YGa₃S₆ (space group R3) / r2SCAN / net magnetic moment μ: 0.00 μ_B/atom
ZnGeTe2 (space group Pnma) / r2SCAN+D4 / net magnetic moment μ: 0.00 μ_B/atom
NaTh₂Te₆ (space group Immm) / r2SCAN+rVV10 / net magnetic moment μ: 0.00 μ_B/atom
BaPb2F6 (space group I4/mmm) / r2SCAN / net magnetic moment μ: 0.00 μ_B/atom
Ta₁₁W₃Pt₂Se₂ (space group P4mm) / r2SCAN+rVV10 / net magnetic moment μ: 0.00 μ_B/atom
Li₃Co₂Ge₂ (space group R-3m) / r2SCAN / net magnetic moment μ: 0.00 μ_B/atom
TiI₂F₂ (space group Immm) / r2SCAN+D4 / net magnetic moment μ: 0.00 μ_B/atom
Li₂CrMoO₄ (space group Pmc2₁) / r2SCAN (remark: the magnetic order is undecided) / net magnetic moment μ: 0.00 μ_B/atom
MgTi2Tc (space group Fm-3m) / r2SCAN / net magnetic moment μ: 0.00 μ_B/atom
FeCoNiGe (space group F-43m) / r2SCAN / net magnetic moment μ: 0.00 μ_B/atom
Cs2MnPdCl6 (space group Cmcm) / r2SCAN+U+rVV10 / net magnetic moment μ: 0.00 μ_B/atom
MnF₂ (space group P-31m) / r2SCANh / net magnetic moment μ: 0.56 μ_B/atom
KCo₄O₈ (space group R3m) / r2SCAN (remark: the magnetic order is undecided) / net magnetic moment μ: 0.08 μ_B/atom
TiNi₈Ga (space group P4/m) / r2SCAN+rVV10 (remark: the magnetic order is undecided) / net magnetic moment μ: 0.26 μ_B/atom
Ca₂(CN₂)Te (space group C2/m) / r2SCAN+rVV10 / net magnetic moment μ: 0.00 μ_B/atom
ThNTe (space group I4/mmm) / r2SCAN+rVV10 / net magnetic moment μ: 0.00 μ_B/atom
LaMn₃Ni₂ (space group P6/mmm) / r2SCAN / net magnetic moment μ: 0.63 μ_B/atom
Y₂SnC₆ (space group P-3m1) / r2SCAN+rVV10 / net magnetic moment μ: 0.00 μ_B/atom
NaMn₃V₄O₁₂ (space group Im-3) / r2SCAN / net magnetic moment μ: 0.90 μ_B/atom
KNaO (space group P4/nmm) / r2SCAN+U / net magnetic moment μ: 0.00 μ_B/atom
WIBr2 (space group Amm2) / HSE06+D3 / net magnetic moment μ: 0.00 μ_B/atom
La(CN₂)Cl (space group Pnma) / r2SCAN / net magnetic moment μ: 0.00 μ_B/atom
K₂PdAs₂ (space group Cmcm) / HSEsol / net magnetic moment μ: 0.00 μ_B/atom
Fe3Pt (space group P4/mbm) / r2SCAN / net magnetic moment μ: 2.33 μ_B/atom [measured: Fe0.75Pt0.25 (Pm-3m): saturation moment per atom 2.15 μB]